According to HSE06, CoNiAgIr [Pmm2] (-0.5% uniaxial strain along [010]) has a magnetization M of 1.05 μB/atom.
At the HSE06 level, MnFe2Co3 [P4/mmm] (+1.2% biaxial strain in the (110) plane) shows a magnetization M of 2.39 μB/atom.
According to WC, MnSn2 [P4/mmm] (remark: not the ground state) has a magnetization M of 1.15 μB/atom.
At the optB86b-vdW+SOC level, Ag$_{2}$CdTe$_{4}$V [I$\bar{4}$2m] shows a magnetization M of 0.13 μB/atom.
At the r²SCAN+rVV10 level, CuH$_{3}$Ni [Pm$\bar{3}$m] (keeping the LiNiH$_{3}$ lattice) shows a magnetization M of 0.00 μB/atom.
According to rVV10, CoSi$_{2}$ [P4/mmm] has a magnetization M of 0.08 μB/atom.
At the LAK level, AlB2-type CrB2 [P6/mmm] (+2.25% shear strain between [1-100] and [11-20]) shows a magnetization M of 0.72 μB/atom.
As measured, unstrained CoPt (P4/mmm) has a net moment of 1.2 μB/atom. At the TM level, L10 CoPt [P4/mmm] (+2% uniaxial strain along [001]) shows a magnetization M of 1.13 μB/atom.
At the WC level, CrRu [Pm$\bar{3}$m] shows a magnetization M of 0.89 μB/atom.
At the WC level, C$_{6}$Mn$_{2}$P$_{6}$Ru [P$\bar{3}$1m] (remark: not the ground state) shows a magnetization M of 0.67 μB/atom.
At the HSE06 level, NiPd$_{2}$Zn [Fm$\bar{3}$m] (keeping the NiAu$_{2}$Zn lattice) shows a magnetization M of 0.27 μB/atom.
At the r²SCAN+SOC level, L12 Fe3Ga [Pm-3m] (+3% shear strain between [001] and [110]) shows a magnetization M of 1.82 μB/atom.
At the LDA level, FeMgPt$_{2}$ [P4/mmm] (biaxial ε$_{∥}$ = +0.5%, (001) plane) shows a magnetization M of 0.85 μB/atom.
At the optB86b-vdW level, Ge$_{3}$MoNbTi$_{3}$ [P4mm] shows a magnetization M of 0.10 μB/atom.
At the MS-PBEl level, HfMoO$_{6}$V$_{2}$ [R3] shows a magnetization M of 0.21 μB/atom.
At the PBEsol level, GdIn$_{2}$N$_{6}$Sc$_{3}$ [P3m1] shows a magnetization M of 0.58 μB/atom.
At the PBEsol level, Co$_{2}$CrNi$_{2}$ [C2/m] (remark: doubtful) shows a magnetization M of 0.47 μB/atom.
According to PBEsol, CdNi$_{2}$Pt$_{3}$ [P4/mmm] has a magnetization M of 0.33 μB/atom.
At the mBJ level, Ni$_{2}$O$_{6}$TiZr [R3] shows a magnetization M of 0.40 μB/atom.
According to WC, AuFe$_{2}$Ni$_{3}$ [P4/mmm] has a magnetization M of 1.17 μB/atom.
Experiment gives unstrained GdO4Ta (C2/c) a saturation moment per atom of 1.147 μB (powder, saturating magnetisation at 2 K and 9 T). At the OFR2 level, M'-type GdO$_{4}$Ta (applied [010]–[100] shear of +4.5%) shows a magnetization M of 1.17 μB/atom.
According to HSE12s, Cu$_{3}$Nb$_{2}$O$_{8}$ [P$\bar{1}$] (remark: not the ground state) has a magnetization M of 0.23 μB/atom.
According to PBEsol+SOC, LaPdMnGe2 [I-4m2] (at 10 GPa) has a magnetization M of 0.69 μB/atom.
According to r²SCAN, Al$_{3}$Fe$_{4}$Ge [Im$\bar{3}$m] has a magnetization M of 0.27 μB/atom.